Computed values

Within vdW-DF3-opt2, AlAu2Mg3Y3 (P-62m, hexagonal) is found to have a mean density of states in a window of roughly ±0.4 eV centred on E_F of 0.658 states/eV per atom. Within DFT-r2SCAN, AsBiCs2Sr2 (P4mm, tetragonal) is found to have an a of 5.623 Å and a c-axis length of 8.715 Å. Within r2SCAN+SOC, a (100) slab of Al4Ti2Y (I4/mmm, tetragonal) (film thickness 10.3 Å) is found to have a work function of 4.45 eV. Within DFT-r2SCAN, a (11-20) slab of AgAu2GaSc4 (R-3m, rhombohedral) (film thickness 7.1 Å) is found to have a γ_surf of 1.21 J/m2. Within MACE-MPA-0 (machine-learned potential), Cd2Hg2S2Se3Zn (Cm, monoclinic) is found to have a shear modulus (VRH average) of 14.97 GPa, a Young's modulus (Voigt–Reuss–Hill average) of 40.42 GPa, a maximum zone-centre phonon frequency ω_max of the modelled cell of 257.4 1/cm, a formation energy referenced to the Cm phases of Cd2Hg2ZnS5 and Cd2Hg2ZnSe5 of 4.575 meV atom⁻¹, a Poisson's ratio (Hill) of 0.350 and a speed of sound (longitudinal, polycrystalline) of 3.287 km/s. A neutral Ba vacancy (site 2 of 2) in Ba3HfO9Ti2 (P-3m1, trigonal) (30 atoms per supercell) was studied in SCAN+rVV10, where its total spin moment per cell equals 1.999 Bohr magnetons and its maximum spin magnetic moment on a single atom equals 0.203 Bohr magnetons. As replacing Ir in L12 Ir3V (substitution level 1/24) was studied in DFT-HSE06, where its substitution energy E_sub equals 1.54 eV. The (100) surface of FeCu8 (I4/mmm) (7.6 Å film) was studied in DFT-r2SCAN (remark: not the ground state), where its mean distance to the closest neighbouring atom equals 2.478 Å, its geometric slab thickness excluding atomic radii equals 6.245 Å and its separation of the closest pair of atoms equals 2.463 Å. Within BEEF-vdW, a film, in (100) orientation, of Ga2HfMo2 (thickness ≈ 10 Å, indices referred to the ordered cell, Sn substituted for the outermost Ga) is found to have a work function of 4.59 eV. I replacing S (next to 2 Hg, 1 Mg and 1 Zn) in Hg2Mg2S5Zn (Cm, monoclinic) (substitution level 1/15) was studied in DFT-PBEsol, where its substitution energy E_sub equals 1.06 eV. Within DFT-HSE06, Al6AsSb5 (C2) is found to have a mean atomic volume of 28.2 Å3/atom. Neutral antisite Rh on the Ti sublattice in Co4RhTi (F-43m, cubic) (24 atoms per supercell) was studied in DFT-r2SCAN (remark: doubtful), where its mean density of states in a window of roughly ±0.4 eV centred on E_F equals 0.907 states/eV per atom, its near-E_F spin polarization equals -59.49 %, its total spin moment per cell equals 29.81 Bohr magnetons and its maximum spin magnetic moment on a single atom equals 1.886 Bohr magnetons. Within DFT-r2SCAN, a (100) slab of Ag2NiZn5 (I4/mmm, tetragonal) (film thickness 4.0 Å) is found to have a mean density of states in a window of roughly ±0.2 eV centred on E_F of 0.384 states/eV per atom. Within PBEsol+DMFT, LaRhSi (P213, cubic) is found to have a largest lasting magnetic moment of any d shell in the paramagnetic regime of 0.034 Bohr magnetons, a largest instantaneous d-shell moment m_inst of 1.145 Bohr magnetons and a quasiparticle mass enhancement of 1.028. GaSb2Zr6 (P-62m, hexagonal) was studied in DFT-r2SCAN, where its mean density of states in a window of roughly ±0.4 eV centred on E_F equals 0.421 states/eV per atom, its shear modulus (VRH average) equals 62.44 GPa, its Young's modulus (Voigt–Reuss–Hill average) equals 159.1 GPa, its C11 equals 209.3 GPa, its C12 equals 83.48 GPa and its C13 equals 80.79 GPa. A (100) slab of Cu2GaPt5 (Pbam, orthorhombic) (film thickness 10.7 Å) was studied in r2SCAN+SOC, where its mean density of states in a window of roughly ±0.2 eV centred on E_F equals 0.715 states/eV per atom. Within r2SCAN+D3(BJ)-ATM, B substituting for Cu in T′-La2CuO4 (I4/mmm) (1 in 5) is found to have a substitution energy E_sub of -3.86 eV. Within vdW-DF3-opt2, Zr3CP (Cmcm) (remark: doubtful: it includes the strain energy of another functional's geometry) is found to have a formation energy per atom of -1.14 eV/atom. A (110) slab of plutonium (Fddd, orthorhombic) (film thickness 10.3 Å) was studied in PBEsol+SOC, where its work function equals 3.63 eV. A (11-20) slab of AsBaTl (P3m1, trigonal) (film thickness 6.9 Å) was studied in r2SCAN+D4, where its EA equals 2.51 eV. A (110) slab of CaPtZn3 (Cmcm, orthorhombic) (film thickness 20.5 Å) was studied in rev-vdW-DF2, where its work function equals 4.06 eV. Within rVV10, HfS6VZr (R3, rhombohedral) is found to have a net spin moment of 0.11 Bohr magnetons per atom. Within DFT-HSE06, CdIr4Mg2Si (Fmm2, orthorhombic) is found to have a mean density of states in a window of roughly ±0.4 eV centred on E_F of 0.246 states/eV per atom and a formation energy referenced to the I4/mmm phases of Ir4Cd3Si and Ir4Mg3Si of -30.75 meV atom⁻¹. Sb substituting for Pb (site 2 of 4) in Pb4SnSe4Te (Cm) (1 in 12) was studied in DFT-HSE06, where its calculated largest energy gap near the Fermi level equals 0.565 eV and its calculated HOMO-LUMO gap equals 0.000 eV. When undoped Pb4SnSe4Te (alloy, Fm-3m) is measured, the band gap is 0.14 eV (300 K, handbook value). A (001) slab of MgRhZr (Pnma, orthorhombic) (film thickness 4.1 Å) was studied in DFT-HSE06, where its work function equals 2.83 eV. Within DFT-HSE06, the (100) surface of BaMgBiH (P4/nmm) (4.7 Å film) is found to have an EA of 1.74 eV. Within DFT-HSE06, the (110) surface of CoCr2Se4 (C2/m) (3.4 Å film) is found to have a maximum spin magnetic moment on a single atom of 3.217 Bohr magnetons. Ba6S5 (C2/m, monoclinic) was studied in DFT-r2SCAN, where its formation energy per atom equals -2.17 eV/atom. As replacing O (6-fold site) in Ba3Nb2O9Sr (P-3m1, trigonal) (substitution level 1/18) was studied in optB88-vdW (remark: doubtful), where its total spin moment per cell equals 0.127 Bohr magnetons and its maximum spin magnetic moment on a single atom equals 0.041 Bohr magnetons. Within vdW-DF-cx, Au2BaSn (P63/mmc, hexagonal) (remark: doubtful: it includes the strain energy of another functional's geometry) is found to have a formation energy per atom of -0.58 eV/atom. Within WC, a (100) slab of C4TaV5 (C2/m, monoclinic) (film thickness 12.3 Å) is found to have a mean density of states in a window of roughly ±0.2 eV centred on E_F of 0.864 states/eV per atom. A (10-10) slab of Cu3Pt3Ti2 (R32, rhombohedral) (film thickness 10.1 Å) was studied in r2SCAN+rVV10, where its calculated VBM–CBM gap equals 0.00 eV.